Computed values

Q: What does DFT-r2SCAN give for InGa2Sb3 (C2/m)?
A: The ⟨d_NN⟩ (Sb site, 4-fold coordination) is 2.758 Å.

Q: What does PET-MAD-S 1.6 (machine-learned potential) give for La6Al3Zn2Cd (Cmmm)?
A: The polycrystalline transverse sound velocity is 1.399 km/s and the Debye temperature from elastic constants is 155.6 K.

Q: What does OFR2 give for K2ThSnS4 (P2/m)?
A: The mean atomic volume is 27 A^3/atom.

Q: What does GW (G0W0 from HSE06) give for SrZn2PbTeSe3 (Pm)?
A: The calculated energy band gap is 2.3 eV.

Task: estimate the DFT-HSE06 result for CaAg2Se2 (I4/mmm) (on the lattice of SrAg2Se2).
Answer: calculated smallest valence-to-conduction band gap at the same k-point 0.952 eV and median optical transition energy 4.632 eV

Q: What does PET-OMat-S (machine-learned potential) give for KIrSe2 (R3m)?
A: The formation enthalpy is -0.6 eV/atom.

Q: What does HISS+SOC give for CdInAlTe4 (I-4)?
A: The Debye temperature from elastic constants is 177.8 K.

Q: What does DFT-HSE06 give for Al5SbAs4 (Immm)?
A: The calculated energy band gap is 0.0 eV.

Task: estimate the PET-MAD-S 1.6 (machine-learned potential) result for BaMgBiF (P4/nmm).
Answer: K_0 37 GPa

Q: What does MACE-MPA-0 (machine-learned potential) give for Nb2WO8 (Cm)?
A: The K_0 is 155 GPa.

Task: estimate the DFT-HSE06 result for B2 AuMg (Pm-3m).
Answer: mean atomic volume 18 A^3/atom
When it is measured, the volume is 17.31 Å³/atom (diffraction).

Q: What does ωB97X give for GaAl2As2Sb (Imm2) (+3.6% biaxial strain in the (010) plane)?
A: The calculated smallest valence-to-conduction band gap at the same k-point is 5.295 eV.

Q: What does M05-2X give for CsMg2Cd2P3 (P4mm)?
A: The calculated smallest valence-to-conduction band gap at the same k-point is 4.009 eV.

Q: What does DFT (LDA) give for ZrNi2Cu (I4/mmm)?
A: The mean atomic volume is 13 A^3/atom.

Q: What does DFT-r2SCAN give for MgGa3 (I4/mmm)?
A: The 300 K lattice-scattering resistivity in the basal plane is 12.45 μΩ·cm, the phonon-limited resistivity along the c axis at 300 K is 13.11 μΩ·cm, the λ_e-ph is 1.120 and the electron mean free path λ (300 K) is 6.210 nm.

Task: estimate the DFT-r2SCAN result for InScAlN3 (C2/m).
Answer: maximum zone-centre phonon frequency ω_max of the modelled cell 679.5 cm-1

Task: estimate the DFT-r2SCAN result for Ru (R-3m).
Answer: electronic DOS in a window of about ±0.2 eV centered on the Fermi energy 0.837 states/eV per atom and average Fermi velocity 5.614 10⁵ m/s

Q: What does rev-vdW-DF2 give for Y2S2Se (Immm)?
A: The mean atomic volume is 27 A^3/atom.

Q: What does DFT-HSE06 give for Sr2CN2F2 (P-3m1) (-0.5% uniaxial strain along [1-100])?
A: The wavenumber of the lowest-lying optical phonon at the Brillouin zone centre (negative if imaginary) is 72.17 cm-1.

Q: What does DFT-r2SCAN give for MnIr2Al3 (P4/mmm) (remark: doubtful; without LO-TO splitting)?
A: The ω_max(Γ) is 425 cm-1.

Task: estimate the LDA+SOC result for PdIn (Pm-3m) (+2.25% uniaxial strain along [111]).
Answer: mean atomic volume 17 A^3/atom

Task: estimate the DFT-PBEsol result for NaAlSe2 (C2/c) (+1.6% biaxial strain in the (001) plane, other dimensions held) (remark: without LO-TO splitting).
Answer: ω_max(Γ) 407 cm-1

Task: estimate the DFT-r2SCAN result for CsScTe2 (P6_3/mmc).
Answer: mean atomic volume 36 A^3/atom

Task: estimate the SevenNet-l3i5 (machine-learned potential) result for VPd2Pt (P4/mmm) (-2.4% biaxial strain in the (100) plane, other dimensions held).
Answer: elastic strain energy 24.49 meV atom⁻¹ and ⟨σ_∥⟩ (tension positive) -11.52 GPa

Task: estimate the DFT-r2SCAN result for TaNbAsBi (Pmm2).
Answer: crystal density 11.45 g/cm³, average nearest-neighbor distance ⟨d_NN⟩ 2.705 Å, unit-cell parameter a 3.602 Å, cell parameter along the b axis 3.613 Å, unit cell dimension c 12.43 Å and ⟨d_NN⟩ (Bi site, 6-fold coordination) 2.838 Å

Task: estimate the DFT-r2SCAN result for CaLaPdZn2 (Imm2).
Answer: mean atomic volume 22 A^3/atom

Q: What does DFT-PBEsol give for Ba2MgB2S6 (C2/m)?
A: The direction-averaged optical dielectric constant is 5.376 and the isotropically averaged refractive index n(λ → ∞) is 2.319.

Q: What does SG4 give for BaMg2Cu2 (I4/mmm) (+0.75% uniaxial strain along [001]) (remark: without LO-TO splitting)?
A: The ω_max(Γ) is 252 cm-1.

Task: estimate the rev-vdW-DF2 result for PbGe4SeTe4 (I4/mmm).
Answer: calculated smallest valence-to-conduction band gap at the same k-point 0.292 eV

Task: estimate the DFT-HSE06 result for AuGeAs2 (C2/m) (at 20 GPa) (remark: doubtful).
Answer: average Fermi velocity 10.81 10⁵ m/s

Task: estimate the DFT-r2SCAN result for YAsO3 (R3m) (remark: without LO-TO splitting).
Answer: ω_max(Γ) 747 cm-1

Task: estimate the DFT (LDA) result for HfZr3H8 (I4/mmm).
Answer: electronic DOS in a window of about ±0.4 eV centered on the Fermi energy 0.210 states/eV per atom and excess enthalpy over a mechanical mixture of I4/mmm ZrH2 and I4/mmm HfH2 -1.609 meV atom⁻¹